{"compound": "orthorhombic NbV2C", "space_group": "Cmcm, No. 63", "system": "(010)-oriented surface, film thickness 8.8 Å", "method": "HSE", "calculated energy gap [eV]": 0.00}
{"compound": "La3Rh2In3", "space_group": "C2/m", "system": "(010) surface, 11.9 Å film", "method": "GGA-PBEsol", "surface energy per unit area [J/m^2]": 1.20}
{"compound": "tetragonal In4Ga3AlSe8", "space_group": "P-42m, No. 111", "system": "Hg_In center, 1 out of 8", "method": "r2SCAN+rVV10", "D(E) averaged from about 0.4 eV below to about 0.4 eV above EF [states/eV per atom]": 0.182}
{"compound": "triclinic La6Ge3I5", "space_group": "P-1, No. 2", "system": "Cl_I center (site 2 of 3), 1 out of 10", "method": "HISS", "D(E) averaged from about 0.4 eV below to about 0.4 eV above EF [states/eV per atom]": 0.203}
{"compound": "monoclinic Mg2C3", "space_group": "C2/m, No. 12", "system": "Au_Mg center, 1 out of 16", "method": "LDA", "remark": "doubtful: it includes the strain energy of another functional's geometry", "substitutional energy [eV]": 3.28}
{"compound": "monoclinic Pt4CuGa", "space_group": "C2/m, No. 12", "method": "mBEEF", "D(E) averaged from about 0.2 eV below to about 0.2 eV above EF [states/eV per atom]": 0.475}
{"compound": "orthorhombic Ti3Pt3Ge2Si", "space_group": "Imm2, No. 44", "system": "(100)-oriented surface, film thickness 4.2 Å", "method": "r2SCAN+SOC", "remark": "doubtful: it includes the strain energy of another functional's geometry", "surface energy per unit area [J/m^2]": 2.04}
{"compound": "CoSe", "system": "Te_Se center in a sheet, 1 out of 18", "method": "GGA-PBEsol", "remark": "doubtful", "electron work function [eV]": 4.36}
{"compound": "Ba4PBiO", "space_group": "I4mm", "system": "(100) surface, 10.2 Å film", "method": "GGA-PBEsol", "calculated lowest direct bandgap [eV]": 0.489}
{"compound": "avogadrite (KBF4)", "space_group": "Pnma", "expt.": "volume 13.90 Å³/atom (diffraction)", "method": "PET-MAD-S 1.6+D3(BJ) (machine-learned potential)", "cell volume per atom [Å^3/atom]": 13.1}
{"compound": "monoclinic AgBi3S5", "space_group": "C2/m, No. 12", "system": "Cd_Bi center (site 1 of 3), 1 out of 18", "expt.": "undoped AgBi3S5 (C2/m): band gap 0.6 eV (polycrystal, 295 K, diffuse reflectance absorption edge)", "method": "HSE", "remark": "doubtful: the k-mesh, or the interpolation on it, may be too coarse", "calculated largest gap near EF [eV]": 1.158}
{"compound": "hexagonal SrAgZn", "space_group": "P-62m, No. 189", "method": "r2SCAN+D3(BJ)", "cell volume per atom [Å^3/atom]": 24.0}
{"compound": "monoclinic BaTa2Se5S", "space_group": "Cm, No. 8", "method": "HSE", "harmonic mean of the directional hole effective masses [m_e]": 0.431}
{"compound": "monoclinic Sn3Se4", "space_group": "C2/m, No. 12", "system": "(001)-oriented surface, film thickness 18.6 Å", "method": "TM", "electron work function [eV]": 4.94}
{"compound": "orthorhombic BaCrO4", "space_group": "Cmcm, No. 63", "system": "(100)-oriented surface, film thickness 7.7 Å", "method": "r2SCAN+rVV10", "E_vac − E_CBM [eV]": 4.26}
{"compound": "orthorhombic CsPbI3", "space_group": "Cmcm, No. 63", "system": "v_Pb^× center, vs. pure elements, 30 atoms/cell", "method": "GGA-PBEsol", "energy of formation [eV]": 3.39}